Calculated properties

Ge2Si (Imm2) by DFT (LDA) => calculated smallest direct gap 0.994 eV
Zn$_6$HgSe$_3$Te$_4$ (R3m), lattice fixed to that of Cd$_6$HgSe$_3$Te$_4$ by DFT-HSE06 => calculated smallest direct gap 0.310 eV
lithium tin phosphide (LiSnP) (R$\bar{3}$m), lattice fixed to that of LiSnAs by mBEEF (remark: doubtful: the gap is so narrow that the bands may be crossed or inverted) => calculated smallest direct gap 0.171 eV
indium gallium oxide (InGaO$_3$) (Cmc2$_1$), uniaxially strained by +1.5% along [100], zero transverse strain by HSE06+D3(BJ) => calculated smallest direct gap 3.424 eV, energy relative to the unstrained cell 2.304 meV/atom, uniaxial stress, positive in tension 3.977 GPa [experimental value: unstrained InGaO3 (β-Ga2O3 type, C2/m): band gap = 3.3 eV (approximate)]
rubidium yttrium sulfide (RbYS$_2$) (P6$_3$/mmc) by r²SCAN50+SOC => calculated smallest direct gap 6.621 eV
MgAl2O4 spinel (Fd-3m), -3% biaxial strain in the (110) plane by mBJ => calculated smallest direct gap 7.651 eV
magnesium zinc cadmium oxide (Mg$_4$ZnCdO$_6$) (C2/m) by WC => calculated smallest direct gap 2.456 eV
FrCs2I3F6 (C2/m) by DFT-HSE06 => calculated smallest direct gap 4.247 eV
CsInO2 (R-3m) by r²SCAN+D4 => calculated smallest direct gap 2.783 eV
Zn$_8$S$_5$Te$_3$ (P3m1) by DFT-PBEsol => calculated smallest direct gap 0.164 eV
gallium aluminum nitride (GaAl$_3$N$_4$) (C2/m) by DFT (LDA) => calculated smallest direct gap 3.303 eV [experimental value: Al0.75Ga0.25N (alloy, wurtzite, P63mc): band gap = 5.25 eV (film, 300 K, deep-UV photoluminescence)]
magnesium hexafluorostannate (R$\bar{3}$) by DFT-r2SCAN => calculated smallest direct gap 4.888 eV